Within MACE-MPA-0 (machine-learned potential), ScGa3O6 [Cm] is found to have a volume per atom of 11 Å³/atom. Sn2Ge3SiN8 [Cm] (under uniaxial strain of -1.2% in the [001] direction) was studied in PW91, where its calculated bandgap equals 1.2 eV. Within PBE+U, KGdGeS4 [P2_1] is found to have a largest on-site spin moment of 6.870 Bohr magnetons. α-quartz SiO2 was studied in AM05, where its calculated direct gap Eg,dir equals 5.877 eV. Experiment gives SiO2 (P42/mnm) an optical gap of 8.75 eV (single crystal, 290 K, optical absorption threshold). Sr4AuInN2 [Amm2] (+3.6% uniaxial strain along [100]) was studied in LAK, where its D(E) averaged from about 0.2 eV below to about 0.2 eV above EF equals 0.179 states/eV per atom. stannite Cu2ZnSnS4 (+0.8% (100) biaxial strain) was studied in PBE, where its calculated bandgap equals 0.0 eV. ordered Ga0.625Al0.375Te [P3m1] was studied in PET-OMat-S+D3(BJ) (machine-learned potential), where its lowest optical phonon frequency at Γ (imaginary shown as negative) equals 11.37 1/cm. Nb2Si6C5Ge3 [P3m1] was studied in LDA (remark: doubtful: it includes the strain energy of another functional's geometry), where its ΔHf equals 0.1 eV/atom. Within PBE, LaSnAlTiO6 [F-43m] (-3.6% uniaxial strain along [001], other dimensions held) is found to have a harmonic mean of the directional hole effective masses of 0.542 m_0. Within r2SCAN, calcite CaCO3 [R-3c] (+0.8% biaxial strain in the (0001) plane) is found to have a lattice strain Δd/d0 of the (0001) planes of -1.103 %. Within r2SCAN, Zr2TiN3 [Immm] is found to have a D(E) averaged from about 0.2 eV below to about 0.2 eV above EF of 0.399 states/eV per atom. Within LDA, AlBNP [P-6m2] is found to have a volume per atom of 14 Å³/atom.